DFT results

compound	space group	system	theory	remark	calculated band gap [eV]	experiment
SrMg2Au	Cmcm	-	HSEsol	-	0.0	-
hexagonal perovskite Ba5Ta4O15	-	under uniaxial strain of +0.8% in the [1-100] direction	r2SCAN50	-	7.9	unstrained Ba5Ta4O15 (hexagonal layered perovskite, P-3m1): optical gap = 3.97 eV (powder, 298 K, UV-vis diffuse reflectance)
Ti2AgNiAl2	P-6m2	-	LAK	-	0.0	-
Cu2InGaSe2Te2	C2	+3% biaxial strain in the (001) plane	HSE06	-	0.8	-
Sb2Te2SeS	P-1	-	PBEsol	-	0.0	-
Sr2AlNbO6	Fm-3m	+1% (110) biaxial strain	r2SCAN	-	3.4	-
SrAl2O4	C2	-0.75% (010) biaxial strain	HSE06	-	5.9	unstrained SrAl2O4 (P21): band gap = 6.5 eV
Pt2NiZn	Cmmm	-	HSE12s	doubtful: the cell isn't fully relaxed	0.0	-
4H-SiC	-	external pressure of 5 GPa	QSGW	-	3.5	SiC (4H, P63mc) at ambient pressure: band gap = 3.1 eV (298 K)
ZnScAlSe3Te	P1	-	evGW@r2SCAN	-	3.1	-
rocksalt TaC	Fm-3m	-	M06-SX	-	0.0	-
As	C2/m	-	mTASK	-	0.0	As (amorphous): band gap = 1.18 eV (300 K)
LiSrP	P-6m2	-	r2SCAN	-	1.1	-
HfZrO4	I41/a	-	PBEsol	-	4.2	-
FePt	P4/mmm	cell parameters taken from TaPt	PBEsol+DMFT	-	0.0	-
MoFe3Si2	P4/mmm	uniaxial ε_[001] = +1.6%, ε_⊥ = 0	vdW-DF-C09	-	0.0	-
SnPb2SSe2	P-3m1	-	PBE0	-	1.0	-
Ba2P	I41/amd	-	r2SCAN	-	0.0	-
Ca2SnF8	C2/m	-	LDA	-	5.0	-
KSrHgAs	F-43m	cell parameters taken from KSrHgSb	r2SCAN	-	1.1	-
In3BN3P	P3m1	-	HISS	-	0.7	-
K2TiH6	P-62m	-	PBEsol+DMFT	-	2.8	-
Al4InNAs4	Imm2	-	r2SCAN	-	0.7	-
HfTiNbCu	P4mm	-	HSE06	-	0.0	-
Ti3SiGe4	Amm2	on the lattice of Sn3SiGe4	r2SCAN	-	0.0	-
CdSb-type ZnAs	-	under uniaxial strain of -1.6% in the [010] direction	HSE12s	-	1.0	unstrained ZnAs (Pbca): band gap = 0.9 eV (diffuse reflectance)
Zr2MoAu	Fm-3m	+1% (001) biaxial strain	HISS	-	0.0	-
BeO	P63/m	-	DD-r2SCANH	-	10.3	BeO (wurtzite, P63mc): band gap = 10.6 eV
chalcopyrite CdGeAs2	-	external pressure of 2 GPa	evGW0@r2SCAN	-	0.7	CdGeAs2 (I-42d) at ambient pressure: band gap = 0.53 eV (0 K)
BeP	C2/m	-	PBEsol+D3(BJ)	-	0.5	-
In2ZrF6	C2/m	under uniaxial strain of -2% in the [100] direction	HSE06	-	3.4	-
YLuO4	C2/m	-	HSE06	-	5.9	-